Simulation summary

Compound & Symmetry & System & Method & Remark & Result & experiment \\
\hline
rubidium sodium ruthenium fluoride (RbNaRuF$_{6}$) & P312, no. 149 & - & vdW-DF2 & - & largest spin moment on one atom 1.546 μB & - \\
GdBi$_{2}$O$_{4}$Cl & P4/mmm, no. 123 & -1% biaxial strain parallel to (001) & MACE-MPA-0 (machine-learned potential) & - & lowest optical phonon at the zone centre (negative if imaginary) 56.16 cm⁻¹ & - \\
intermetallic MnCo$_{3}$Pd & Imm2, no. 44 & - & MACE-MPA-0 (machine-learned potential) & - & shear modulus (Hill average) 59.17 GPa; Young's modulus (Hill average) 153.2 GPa; Poisson's ratio (Hill average) 0.295; longitudinal speed of sound in a polycrystal 4.724 km/s; transverse speed of sound in a polycrystal 2.548 km/s; elastic Debye temperature 366.6 K & - \\
manganese mercury sulfide (Mn$_{3}$HgS$_{4}$) & Pmm2, no. 25 & - & DFT (LDA) & not the ground state & density of states within about 0.2 eV of the Fermi level 0.236 states/eV per atom; spin polarisation near the Fermi level -58.08 %; largest spin moment on one atom 4.234 μB & - \\
Heusler Ni$_{2}$CuSn & - & under +4.5% shear between [110] and [001] & hybrid DFT (HSE06) & - & calculated band gap 0.00 eV & - \\
intermetallic Ru$_{2}$Ir$_{9}$Co & P4/mmm, no. 123 & +2.4% biaxial strain parallel to (001) & LDA (VWN) & - & density of states within about 0.4 eV of the Fermi level 1.070 states/eV per atom; spin polarisation near the Fermi level 0.03 % & - \\
NbV2Se4Te2 & P3m1 & no spin & rev-vdW-DF2 & - & volume 22.5 Å³ per atom & - \\
YScO3 & Pmn21 & - & optB86b-vdW & doubtful: it includes the strain energy of another functional's geometry & formation energy -3.69 eV per atom & - \\
C$_{10}$H$_{8}$Br$_{2}$Cl$_{2}$N$_{2}$Pt & P$\bar{1}$, no. 2 & - & HSE06+D3(BJ) & - & calculated band gap 3.33 eV & - \\
La$_{4}$BiAs$_{2}$Te & P$\bar{1}$, no. 2 & - & DFT (r2SCAN) & - & density 6.647 g/cm³; mean distance to the nearest neighbour 3.142 Å; lattice constant a 9.006 Å; lattice constant b 9.022 Å; lattice constant c 9.033 Å & - \\
B20 chromium monosilicide & - & - & vdW-DF2 & - & density of states within about 0.2 eV of the Fermi level 1.045 states/eV per atom & - \\
VRuCoIn & P4mm & - & DFT (PBEsol) & - & longitudinal speed of sound in a polycrystal 5.515 km/s; transverse speed of sound in a polycrystal 2.807 km/s; elastic Debye temperature 388.8 K & - \\
In$_{3}$Al$_{3}$Se$_{2}$Te$_{4}$ & Cm, no. 8 & -0.5% biaxial strain parallel to (001) & rev-vdW-DF2 & - & volume 31.7 Å³ per atom & - \\
neptunium osmium silicide (NpOs$_{2}$Si$_{2}$) & I4/mmm, no. 139 & - & MACE-MPA-0 (machine-learned potential) & - & bulk modulus 166 GPa & - \\
C$_{16}$H$_{28}$N$_{2}$O$_{2}$Zn & C2, no. 5 & - & rev-vdW-DF2 & doubtful: it includes the strain energy of another functional's geometry & formation energy -0.20 eV per atom & - \\
Ca2ScAuS6 & Fm-3m & - & DFT (PBEsol) & - & volume 22.1 Å³ per atom & - \\
MgGa$_{2}$SiO$_{6}$ & R3, no. 146 & - & BLYP & - & calculated band gap 3.71 eV & - \\
sodium tantalum oxide (NaTaO$_{2}$) & P6$_{3}$/mmc, no. 194 & - & DFT (PBEsol) & - & lowest optical phonon at the zone centre (negative if imaginary) 58.18 cm⁻¹; mean electronic relative permittivity 7.383; long-wavelength refractive index (mean over directions) 2.717 & - \\
intermetallic MnCuZn$_{6}$ & P4/mmm, no. 123 & +3% biaxial strain parallel to (001) & DFT (PBEsol) & - & strain normal to the (001) plane -4.373 % & - \\
niobium platinum sulfide (NbPtS$_{4}$) & P2/m, no. 10 & - & MN12-SX & - & density of states within about 0.2 eV of the Fermi level 0.334 states/eV per atom & - \\
cesium lithium scandium chloride (Cs$_{2}$LiScCl$_{6}$) & Fm$\bar{3}$m, no. 225 & - & SevenNet-l3i5 (machine-learned potential) & - & volume 28.2 Å³ per atom & Cs2LiScCl6 (R-3m): volume 27.66 Å³/atom (diffraction) \\
Au2InSn & Pmmn & started as Pmmn & optB88-vdW & doubtful: it includes the strain energy of another functional's geometry & formation energy -0.11 eV per atom & - \\
NbF$_{5}$ (niobium pentafluoride) & P4/n, no. 85 & at a pressure of 1.5 GPa & EV93 & - & electron effective mass 3.39 electron masses & - \\
GaBr$_{2}$ (gallium dibromide) & Cm, no. 8 & - & DD-PBE0 & - & calculated band gap 4.40 eV & - \\
NbMo$_{2}$S$_{3}$Se$_{3}$ & P3m1, no. 156 & - & rev-vdW-DF2 & - & volume 19.5 Å³ per atom & - \\
MgZn5Se6 & P3m1 & - & MACE-MPA-0 (machine-learned potential) & - & volume 24.3 Å³ per atom & - \\
tantalum ruthenium silicide (TaRu$_{5}$Si$_{4}$) & P4/mmm, no. 123 & - & MACE-MPA-0 (machine-learned potential) & without LO-TO splitting & highest zone-center phonon 412 cm⁻¹ & - \\
PdPt4Ni3 & I4/mmm & - & DFT (r2SCAN) & - & density of states within about 0.2 eV of the Fermi level 0.861 states/eV per atom; spin polarisation near the Fermi level -54.46 %; largest spin moment on one atom 1.033 μB & - \\
paramontroseite VO2 & Pnma & - & hybrid DFT (HSE06) & - & magnetic moment 0.33 μB per atom & - \\
intermetallic Al$_{3}$W$_{3}$Mo$_{2}$ & Cmm2, no. 35 & - & DFT (PBEsol) & - & volume 15.4 Å³ per atom & - \\
lithium cobalt chromium oxide (Li$_{2}$CoCrO$_{4}$) & C2/m, no. 12 & - & hybrid DFT (HSE06) & - & calculated band gap 3.73 eV & - \\
yttrium gallium indium nitride (Y$_{4}$GaInN$_{6}$) & C2/m, no. 12 & - & PBE0 & - & calculated smallest direct gap 3.214 eV & - \\